Benchmark for BaBiSe3 (P212121)

Band gap: calculated: DFT-HSE06 1.20 eV; r2SCANh 1.45 eV; r2SCAN+rVV10 0.93 eV; DFT-r2SCAN 1.02 eV | experiment: 0.9 eV (orthorhombic BaBiSe3 type, powder, 300 K, diffuse reflectance)
Volume: calculated: DFT-r2SCAN 31.22 Å³/atom; r2SCAN+rVV10 30.28 Å³/atom; r2SCANh 31.35 Å³/atom | experiment: 30.14 Å³/atom (diffraction)